Simulation summary

| Formula | Space group | System | Method | Volume [Å³ per atom] | experimental value |
|---|---|---|---|---|---|
| monoclinic Sr2MgWO6 (strontium magnesium tungstate) | No. 12 | - | DFT (r2SCAN) | 12.3 | - |
| orthorhombic Co3Ga2Ge | No. 65 | no spin | DFT (r2SCAN) | 11.6 | - |
| NaAuTe | F-43m | no spin | r²SCAN+rVV10 | 25.4 | NaAuTe (P63/mmc): volume = 25.54 Å³/atom (diffraction) |
| monoclinic Pb7HfSn8Te16 | No. 12 | - | r²SCAN+rVV10 | 32.4 | - |
| CrSb2 | C2/c | - | DFT (r2SCAN) | 25.5 | CrSb2 (Pnnm): volume = 22.59 Å³/atom (diffraction) |
| hexagonal MgZrN2 | No. 194 | - | DFT (r2SCAN) | 11.4 | - |
| orthorhombic Ta2Ir3B5 | No. 44 | - | DFT (r2SCAN) | 11.0 | - |
| Cu4Al4(TeO4)(SO4)7 | Cm | - | r²SCANh | 12.8 | - |
| tetragonal MgZr3Pd12 | No. 123 | - | DFT (r2SCAN) | 15.8 | - |
| orthorhombic Li5Sr3Cd2 | No. 65 | - | r²SCAN+rVV10 | 30.7 | - |
| hexagonal PtO2 (platinum dioxide) | No. 186 | - | HSE06+D3 | 11.4 | - |
| orthorhombic Ca3In2Ge3 | No. 62 | - | DFT (r2SCAN) | 25.0 | - |